## VNi₃Pt (space group Cm)
r2SCAN results
atomic volume: 12 Å³ per atom

## Y5BTe2 (space group Pbam)
r2SCAN+rVV10 results
atomic volume: 26 Å³ per atom

## K₂CoNpO₆ (space group I4/mmm)
r2SCAN+U results
atomic volume: 14 Å³ per atom

## Mg4FeO5 (space group P-1)
r2SCAN+U results
atomic volume: 9 Å³ per atom

## C₃₀H₂₆N₄S₄ (space group P1̄)
r2SCAN+rVV10 results
atomic volume: 10 Å³ per atom

## MgNi₂Zn (space group P4/mmm)
r2SCAN results
atomic volume: 12 Å³ per atom

## Li₂MnNpS₄ (space group P2/m)
r2SCAN results
atomic volume: 19 Å³ per atom

## TiV₂Al₄ (space group I4/mmm)
r2SCAN results
atomic volume: 15 Å³ per atom

## Zr₃Ni₈Ga (space group R3m)
r2SCAN results
atomic volume: 13 Å³ per atom

## Zr₃Au₄Sn₄ (space group I4̄2m)
r2SCAN results
atomic volume: 24 Å³ per atom

## In₅Sn (space group R32)
r2SCAN results
atomic volume: 27 Å³ per atom

## Ba₂IrPtSn₄ (space group Amm2)
r2SCAN results
atomic volume: 27 Å³ per atom

## C4H7ClN2Na2O4S (space group Imma)
r2SCAN+rVV10 results
atomic volume: 11 Å³ per atom
measured: volume = 11.69 Å³/atom (290 K, diffraction)

## Sr₂Pt₃AgBi₄ (space group P4̄m2)
r2SCAN+rVV10 results
atomic volume: 26 Å³ per atom

## CuGa₄Al (space group I4/mcm)
r2SCAN results
atomic volume: 16 Å³ per atom

## LaY3Pt8 (space group P3m1)
r2SCAN results
atomic volume: 19 Å³ per atom

## Cu₂V₂O₇ (space group P1̄)
r2SCAN results
atomic volume: 12 Å³ per atom
measured: volume = 12.24 Å³/atom (diffraction)

## Fe₆NiP₄ (space group P6̄m2)
r2SCAN results
atomic volume: 11 Å³ per atom

## YMg₆Cu₆ (space group Immm)
r2SCAN results
atomic volume: 17 Å³ per atom

## RbSeS4 (space group P-1)
r2SCAN+rVV10 results
atomic volume: 28 Å³ per atom

## CeRuSi₃ (space group I4mm)
r2SCAN results
atomic volume: 17 Å³ per atom

## LiY₄ZnAl₂ (space group R3̄m)
r2SCAN results
atomic volume: 24 Å³ per atom

## V5Ge3 (space group I4/mcm)
r2SCAN results
atomic volume: 14 Å³ per atom
measured: V5Ge3 (P63/mcm): volume = 14.23 Å³/atom (diffraction)

## Ba6N3Te (space group P21/m)
r2SCAN+rVV10 results
atomic volume: 33 Å³ per atom

## LaMgRh (space group Pnma)
r2SCAN results
atomic volume: 23 Å³ per atom
measured: volume = 22.64 Å³/atom (diffraction)

## Li₄InTaO₆ (space group C2)
r2SCAN results
atomic volume: 10 Å³ per atom

## Ag3Sc3TiS8 (space group R-3m)
r2SCAN results
atomic volume: 20 Å³ per atom

## ScRhPdSb (space group F4̄3m)
r2SCAN results
atomic volume: 17 Å³ per atom

## C10H22MnN4O16P4 (space group P-1)
r2SCAN+U+rVV10 results
atomic volume: 9 Å³ per atom
measured: volume = 9.59 Å³/atom (291 K, diffraction)

## Cs₃Ce₂PaSe₆ (space group C2/m)
r2SCAN+rVV10 results
atomic volume: 34 Å³ per atom

## Ti₁₇Al₁₂ (space group I4̄3m)
r2SCAN results
atomic volume: 17 Å³ per atom

## Pt2InSi2 (space group C2/m)
r2SCAN results
atomic volume: 17 Å³ per atom